Q: What does optB88-vdW give for AuCu3-type YIn3 [Pm-3m]?
A: The K0 is 55 GPa.

Task: estimate the MACE-MPA-0 (machine-learned potential) result for V2Nb2MoC5 [R-3m].
Answer: K0 323 GPa

Q: What does PET-OMat-S (machine-learned potential) give for the Lu-Pd compound LuPd2 [I4/mmm]?
A: The K0 is 110 GPa.

Q: What does DFT-PBE give for the Nb-Ta-Mo compound NbTaMo2 [Fm-3m]?
A: The K0 is 225 GPa.

Task: estimate the MACE-MPA-0 (machine-learned potential) result for the Fe-Pt-Sn compound Fe9PtSn2 [Cmmm].
Answer: K0 147 GPa

Task: estimate the MACE-MPA-0 (machine-learned potential) result for scandium indium oxide (ScInO3) [R3c].
Answer: K0 162 GPa

Task: estimate the PET-OMat-S (machine-learned potential) result for RbFe2O6 [Fd-3m].
Answer: K0 71 GPa

Task: estimate the PET-OMAD-S (machine-learned potential) result for B5P3AsSb [R3m].
Answer: K0 141 GPa

Q: What does DFT (LDA) give for AlBNAs [P-6m2]?
A: The K0 is 81 GPa.

Q: What does DFT-r2SCAN give for half-Heusler NbFeBi?
A: The K0 is 159 GPa.

Task: estimate the optB86b-vdW result for zinc-blende GaN.
Answer: K0 181 GPa
When GaN (hexagonal, P63mc) is measured, the bulk modulus is 210 GPa (Voigt average of measured single-crystal stiffnesses).

Task: estimate the MACE-MPA-0 (machine-learned potential) result for Al3P2As [Imm2] (in the Ga3P2As lattice).
Answer: K0 89 GPa

Task: estimate the MACE-MPA-0 (machine-learned potential) result for the Co-Ni-Cu compound CoNiCu [Cm].
Answer: K0 165 GPa

Task: estimate the DFT (LDA) result for cesium rhenium chloride (Cs2ReCl6) [Fm-3m].
Answer: K0 22 GPa

Task: estimate the PET-MAD-S 1.6 (machine-learned potential) result for Ga2Al2SbAs3 [R3m].
Answer: K0 63 GPa

Q: What does MACE-MPA-0 (machine-learned potential) give for B1 NaCl (in the AgCl lattice)?
A: The K0 is 25 GPa.
In the lab, unstrained NaCl (Fm-3m) shows a bulk modulus of 26.6 GPa (4.2 K).